Simulation summary

r2SCAN+rVV10 run on ordered SnS1.5Te0.25Se0.25 (Pm, No. 6) finished: DOS within ~0.4 eV of E_F = 0.076 states/eV per atom
DFT-PBEsol run on ZrCu2Si2 (zirconium copper silicide) (Fmmm, No. 69) (remark: doubtful: it relaxed to a cell whose proportions differ from the given one's by over 8%) finished: DOS within ~0.4 eV of E_F = 0.250 states/eV per atom
DFT-HSE06 run on Hf3NbRu2Zn2 (I4mm) finished: DOS within ~0.4 eV of E_F = 0.460 states/eV per atom, polycrystalline shear modulus in the Voigt-Reuss-Hill approximation = 70.02 GPa, Young's modulus E in the Hill approximation = 183.9 GPa, ω_max(Γ) of the simulation cell = 222.4 cm^-1, mixing enthalpy with respect to P4/mmm Hf2RuZn and P4/mmm Nb2RuZn = 32.99 meV/atom, isotropic Poisson ratio (VRH) = 0.313
MS-PBEl run on YCo2Ge2 (yttrium cobalt germanide) (Fmmm, No. 69) finished: DOS within ~0.4 eV of E_F = 0.536 states/eV per atom
OFR2 run on Ba3W2N6 (barium tungsten nitride) (I4/mmm, No. 139) finished: DOS within ~0.4 eV of E_F = 0.138 states/eV per atom
DFT-PBEsol run on GeAs2 (Pa-3, No. 205), constrained to the SiAs2 lattice finished: DOS within ~0.4 eV of E_F = 0.279 states/eV per atom
DFT-r2SCAN run on YRu6P4 (P-6m2) finished: DOS within ~0.4 eV of E_F = 0.435 states/eV per atom
r2SCAN+SOC run on Ir-Zn-Ga compound Ir2ZnGa (I4/mmm, No. 139) finished: DOS within ~0.4 eV of E_F = 0.302 states/eV per atom
PBEsol+SOC run on Pd-Ni compound PdNi4 (I4/m, No. 87) finished: DOS within ~0.4 eV of E_F = 1.513 states/eV per atom, largest local spin magnetic moment μ_spin = 0.678 Bohr magnetons, maximum magnitude of the site-projected orbital moment = 0.055 Bohr magnetons
DFT-PBEsol run on Sn5Ge4C3 (P3m1, No. 156) finished: DOS within ~0.4 eV of E_F = 0.382 states/eV per atom
optB88-vdW run on Al3N2P (P3m1, No. 156), applied [0001]–[11-20] shear of +3% finished: DOS within ~0.4 eV of E_F = 0.047 states/eV per atom
AM05 run on TaPt (P4/mmm) finished: DOS within ~0.4 eV of E_F = 0.589 states/eV per atom
DFT (LDA) run on ordered NbSe0.5S0.5 (Pmm2, No. 25) finished: DOS within ~0.4 eV of E_F = 0.627 states/eV per atom
DFT (LDA) run on In (Cmcm, No. 63) finished: DOS within ~0.4 eV of E_F = 0.449 states/eV per atom, Drude plasma energy ħω_p averaged over directions = 10.42 eV, direction-averaged resistivity scaling figure of merit (ρ_0λ) = 7.048 10⁻¹⁶ Ω m² [lab value: In (I4/mmm): plasma energy = 10.9 eV (unrestricted Drude plus two-Lorentz fit)]
DFT-PBEsol run on Ga6Sb3SeS2 (C2/m, No. 12) finished: DOS within ~0.4 eV of E_F = 0.385 states/eV per atom, ω_max(Γ) of the simulation cell = 189.5 cm^-1
SCAN run on V2Ti4CN5 (P3m1, No. 156) finished: DOS within ~0.4 eV of E_F = 0.420 states/eV per atom